Simulation summary

We ran PBEsol on the (110) surface of Cs2GeF6 (space group Fm-3m) (6.5 Å film) and found that its surface energy is 0.18 J/m2.
When Cu3Ni (space group Pm-3m) is calculated with LAK (remark: doubtful), the density of states within about 0.4 eV of the Fermi level is 0.541 states/eV per atom.
We ran PBE on theta-aluminum oxide(100) surface (space group C2/m) (slab thickness = 17.4 Å) and found that its computed smallest direct gap is 4.464 eV. In the lab, bulk Al2O3 (α, R-3c) shows a band gap of 8.8 eV (300 K).
We ran AM05 on the (110) surface of ZnSnSb2 (space group I-42d) (6.6 Å film) and found that its work function is 4.51 eV.
When hexagonal CaAgP (space group P-62m) is calculated with SevenNet-0 (machine-learned potential), the elastic constant C44 is 20.67 GPa, the Poisson's ratio (Hill average) is 0.346, the longitudinal speed of sound in a polycrystal is 4.504 km/s, the transverse speed of sound in a polycrystal is 2.184 km/s and the elastic Debye temperature is 268.0 K.
We ran PBEsol on Nb2AsP (space group Imm2) and found that its energy of formation is -0.92 eV/atom.
When V_Ge[0] (next to 3 Ge and 1 Si) in monoclinic SnSi3Ge4 (space group Pm) (32-atom host supercell) is calculated with PBE, the mean outward shift of the defect site's first shell of neighbours is -0.587 Å and the largest shift of a host atom is 2.111 Å.
We ran PBEsol on antifluorite sodium oxide and found that its volume is 14.1 Å³/atom. As measured, it has a volume of 14.25 Å³/atom (diffraction).